DFT (PBEsol) predicts that Ir2CoAl4 (P4/mmm) has a polycrystalline shear wave velocity of 2.688 km/s and a θD^el of 370.6 K.

DFT (PBEsol) predicts that Al3PAs2 (I-4m2) has a polycrystalline shear wave velocity of 3.552 km/s and a θD^el of 419.6 K.

DFT (PBEsol) gives UPS (P4/nmm) a polycrystalline shear wave velocity of 2.718 km/s and a θD^el of 343.8 K. Experimentally, it has a Debye temperature of 267 K (single crystal, calorimetric, low-temperature heat capacity).

DFT (PBEsol) gives Ag3NbS2Se2 (Cmm2) a polycrystalline shear wave velocity of 1.669 km/s and a θD^el of 184.9 K.

SevenNet-0+D3(BJ) (machine-learned potential) gives Cs3RbSe2 (I-42d) a polycrystalline shear wave velocity of 1.135 km/s and a θD^el of 104.7 K.

DFT (PBEsol) predicts that Ce2NOCl (P3m1) has a polycrystalline shear wave velocity of 2.558 km/s and a θD^el of 319.7 K.

DFT (PBEsol) gives Ru2CoPt4Al (P4/mmm) (remark: not the ground state) a polycrystalline shear wave velocity of 2.775 km/s and a θD^el of 383.9 K.

r2SCAN meta-GGA gives MgAgAlSe3 (Cm) a polycrystalline shear wave velocity of 1.971 km/s and a θD^el of 225.4 K.

r2SCAN meta-GGA gives Ta2W2Co (I4/mmm) (lattice fixed to that of Ta2W2Ru) a polycrystalline shear wave velocity of 2.481 km/s and a θD^el of 326.3 K.

SevenNet-l3i5 (machine-learned potential) predicts that BaPtBiO6 (P-31c) has a polycrystalline shear wave velocity of 2.132 km/s and a θD^el of 275.9 K.

DFT (PBEsol) predicts that NaBa2Sr2B3N6 (Fmmm) has a polycrystalline shear wave velocity of 2.932 km/s and a θD^el of 386.4 K.

r2SCAN meta-GGA gives CaLaFe4Ge4 (P4/mmm) a polycrystalline shear wave velocity of 2.683 km/s and a θD^el of 341.0 K.